First-principles data

[r²SCAN] Al13TiO7N9 (space group Pm, #6): largest atomic moment = 1.22 μB, magnetisation = 0.00 T, lead of parallel spins over the best other order = -8 meV per magnetic atom
[r²SCANh] PaCoSn (space group F-43m, #216): largest atomic moment = 1.06 μB, magnetisation = 0.00 T
[r²SCAN] La2ZnRhO6 (space group P21/c, #14) (remark: the magnetic order is undecided): largest atomic moment = 0.52 μB, magnetisation = 0.09 T, lead of parallel spins over the best other order = 1 meV per magnetic atom
[r²SCAN] D022 VPt3 (space group I4/mmm, #139): largest atomic moment = 1.37 μB, magnetisation = 0.00 T, size of the spin polarisation at Fermi level = 0.00 %, lead of parallel spins over the best other order = -21 meV per magnetic atom [experiment: saturation moment per atom = 0.025 μB (4.2 K, high-field magnetization to 150 kOe); VPt3 (phase not stated): ordered moment = 1 μB (for V, 1.7 K, atomically ordered)]
[r²SCAN] CeHf2ON3 (space group Pnma): largest atomic moment = 0.83 μB, magnetisation = 0.00 T, lead of parallel spins over the best other order = -6 meV per magnetic atom
[r²SCAN] Cu6PtO8 (space group P2/m, #10) (remark: the magnetic order is undecided): largest atomic moment = 0.54 μB, magnetisation = 0.01 T, size of the spin polarisation at Fermi level = 5 %
[r²SCAN] GaNb2O5 (space group P21/m, #11): largest atomic moment = 0.23 μB, magnetisation = 0.00 T, lead of parallel spins over the best other order = -7 meV per magnetic atom
[r²SCAN] Co5Ga4Bi2 (space group C2/m, #12): largest atomic moment = 0.89 μB, magnetisation = 0.00 T, size of the spin polarisation at Fermi level = 0.00 %